Calculated properties

Compound  Space group  Theory  V/N [Å³/atom]  experimental value
tetragonal Zr4VSi3  I4/mcm, #140  DFT-r2SCAN  18.1  -
trigonal Mg4VO5  P-3m1, #164  r²SCAN+U  9.4  -
tetragonal K2NaGaH2F4  I4/mmm, #139  r²SCAN+rVV10  13.3  -
orthorhombic Ge3TeSe2  Pnma, #62  r²SCAN+rVV10  25.4  -
trigonal MgHfSb2F12  P3, #143  rev-vdW-DF2  15.8  -
KBa4Be4V2O6(BO3)4ICl2  P42nm  DFT-PBEsol  14.6  -
orthorhombic CsSnBi  Pnma, #62  DFT-r2SCAN  48.2  -
SbAs  P213  r²SCAN+rVV10  28.1  SbAs (R-3m): volume = 25.35 Å³/atom (diffraction)
trigonal ScHf2Ir2PtSb3  P3m1, #156  DFT-r2SCAN  21.0  -
cubic Cs2TlPbF6  Fm-3m, #225  r²SCAN+rVV10  21.3  -
Be2GeSiN4  P21  DFT-r2SCAN  8.8  -
Li2BeGeS4  Pna21  DFT-r2SCAN  18.4  -